Calculated properties

* rhombohedral TiAgB (R-3m, No. 166): DFT (r2SCAN) hyperbolic bandwidth 0.00 eV, mean interband ε″ (800–2500 nm) 50
* orthorhombic TaWIr2 (Pmmm, No. 47): DFT (r2SCAN) mean atomic volume 15 Å³/atom
* tetragonal Hf2PtAl2 (P4/mbm, No. 127): DFT (r2SCAN) average volume of hafnium atoms by Bader partitioning 16.0 Å3, average volume of platinum atoms by Bader partitioning 32.3 Å3, average volume of aluminum atoms by Bader partitioning 11.6 Å3
* monoclinic Zr4IrPd3 (Pm, No. 6): DFT (r2SCAN) formation energy per atom -0.8 eV/atom
* tetragonal CsKCaCl4 (I4mm, No. 107): hybrid DFT (HSE06) calculated band-gap energy 6.3 eV
* monoclinic RbAg2F7 (C2/c, No. 15): DFT (r2SCAN) effective mass of electrons 3.90 m_e
* C14H13N3O6 (P21): hybrid DFT (HSE06) calculated smallest direct gap 3.01 eV, calculated Eg (with SOC) 3.01 eV
* Ti4As3 (I-43d): DFT (r2SCAN) interband ε2 at 0.5 eV 61, interband ε2 at 0.75 eV 52, interband ε2 at 1 eV 36, interband ε2 at 1.25 eV 32, interband ε2 at 1.5 eV 28, interband ε2 at 2 eV 13
* triclinic BeFe2PaO6 (P1, No. 1): r²SCAN+U shifted to the HSE06 gap calculated absorption edge offset above Eg 0.03 eV, absorption threshold for vertical transitions at α = 10 μm⁻¹ 3.45 eV, direct optical absorption coefficient α at λ = 589 nm 2.2 per μm, ideal solar cell efficiency η (thickness L = 0.5 μm, direct absorption) 17.1 %
* Cr3PdB3 (Cmcm): DFT (r2SCAN) (remark: metallic, and in good metals electrons carry most of the heat) Pugh ratio (K/G) 1.35, longitudinal elastic wave velocity (vl) 6.95 km s⁻¹, transverse acoustic velocity 4.25 km s⁻¹, Debye sound velocity vD 4.69 km s⁻¹, Debye characteristic temperature 647 K, κL,min 1.8 W/m·K
* K2CdBiH (P21/m): r²SCAN+rVV10 E_hull 7 meV atom⁻¹, cohesive energy 1.99 eV/atom, D_calc 4.54 g/cm³, SOC-corrected formation energy -0.364 eV/atom
* tetragonal Sr2Ca2In2N (I41/amd, No. 141): DFT (r2SCAN) average volume of strontium atoms by Bader partitioning 20.7 Å3, average volume of calcium atoms by Bader partitioning 16.3 Å3, average volume of indium atoms by Bader partitioning 48.2 Å3, average volume of nitrogen atoms by Bader partitioning 21.7 Å3
* rhombohedral BaSc3(BO3)4 (R32, No. 155): DFT (r2SCAN) shear modulus μ 49.2 GPa, elastic modulus 132 GPa, Poisson's ratio σ 0.34, D_calc 3.62 g/cm³, B 123 GPa, universal anisotropy index (5G_V/GR + KV/KR − 6) 1.4
* orthorhombic KCeMnTe3 (Cmcm, No. 63): r²SCAN+rVV10 modulus of the Ce atomic spin moment with SO coupling 1.03 μ_B, modulus of the Mn atomic spin moment with SO coupling 4.28 μ_B
* monoclinic LaThNi2 (P21/m, No. 11): DFT (r2SCAN) g(EF) 0.75 per eV per atom
* monoclinic Ba2AgPuO6 (C2/m, No. 12): r²SCAN shifted to the HSE06 gap refractive index at 589 nm nearly normal to the ac plane 2.72, refractive index at 589 nm in a direction 15° from the a axis 2.73, refractive index at 589 nm at 21° to the c axis 2.74
* LaInSnGe (Pmmm): DFT (r2SCAN) calculated band-gap energy 0.0 eV
* trigonal Cs3Pb2CdCl9 (P-3m1, No. 164): r²SCAN+rVV10 mean atomic volume 33 Å³/atom
* orthorhombic LaPtCuAl5 (Imm2, No. 44): DFT (r2SCAN) second-order elastic constant C44 51.1 GPa, second-order elastic constant C55 64.1 GPa, second-order elastic constant C66 76.3 GPa
* monoclinic LiFeMoO4Cl (P21/m, No. 11): r²SCAN+U B0 58 GPa
* SrIr5Zn7 (Imm2): DFT (r2SCAN) B0 147 GPa
* monoclinic C6H6N2S (P21/c, No. 14): r²SCAN+rVV10 mean atomic volume 10 Å³/atom [expt.: volume = 11.16 Å³/atom (300 K, diffraction)]
* orthorhombic ZrRuRhPt (Pmmm, No. 47): DFT (r2SCAN) hyperbolic bandwidth 0.00 eV, mean interband ε″ (800–2500 nm) 39
* Na3Al(HPO4)(PO4)(OH) (C2/m): DFT (r2SCAN) Eg (r2SCAN, no SOC) 5.31 eV